crystal  symmetry  system  method  remark  result  lab value
calcite-type VBO3  R-3c  -  GGA-PBEsol  -  atomic volume 9 Å^3/atom  volume = 8.64 Å³/atom (diffraction)
SnGe2O6  C222  in the SnSi2O6 lattice  GGA-PBE  doubtful  directional harmonic mean hole mass ⟨1/mh*⟩⁻¹ 3.330 m_e  -
Ga3InCu4O8  C2/m  -  LDA  -  atomic volume 11 Å^3/atom  -
CuO  P42/mmc  biaxially strained by -0.8% in the (001) plane  r²SCAN  -  relative change in the (001) interplanar spacing 0.601 %  -
B19 CdAu  -  -  PET-MAD-S 1.6 (machine-learned potential)  -  atomic volume 19 Å^3/atom  volume = 18.27 Å³/atom (diffraction)
Mo2P3F3  Cmmm  -  GGA-PBE  -  bulk elastic modulus 95 GPa  -
AlInO3  C2/m  under uniaxial strain of +1.5% in the [001] direction  GGA-PBEsol  -  maximum first-shell bond length around aluminum 1.808 Å; average strain perpendicular to the loading direction -0.446 %  -
NbWO5  I4mm  at 1.5 GPa  GGA-PBE  -  atomic volume 18 Å^3/atom  -
wurtzite GaSb  P63mc  -0.5% uniaxial strain along [11-20]  SevenNet-0 (machine-learned potential)  without LO-TO splitting  highest optical phonon frequency at Γ 183 cm^-1  GaSb (F-43m): highest zone-centre phonon = 226 cm⁻¹ (by Raman scattering, on a bulk sample)
NbScC2  R-3m  biaxially strained by +1% in the (0001) plane  GGA-PBE  -  atomic volume 12 Å^3/atom  -
ZrSeTe  P-6m2  -  rev-vdW-DF2  -  crystal density 5.925 g cm⁻³; mean nearest-neighbour distance 2.821 Å; unit-cell edge length a 3.785 Å; unit cell dimension c 13.46 Å; Zr-site bond length averaged over the 6 nearest neighbours 2.821 Å  -
ZrTe2  P-3m1  P = 6 GPa  PBE+D3(BJ)  -  volume change -11.24 %  -
SnGe3O8  Pmmm  biaxially strained by -3% in the (001) plane  GGA-PBE  -  effective mass of electrons 0.23 m_e  -
Rb2PdC2  P-3m1  -  r²SCAN  -  effective mass of electrons 0.45 m_e  -
RuCu3  Pmmm  -  GGA-PBE  -  density of states within about 0.2 eV of the Fermi energy 0.715 states/eV per atom; Fermi velocity averaged over the Fermi surface 4.035 10⁵ m/s  -
NiRu2  P-3m1  -  rSCAN  doubtful: it includes the strain energy of another functional's geometry  ΔHf 0.2 eV atom⁻¹  -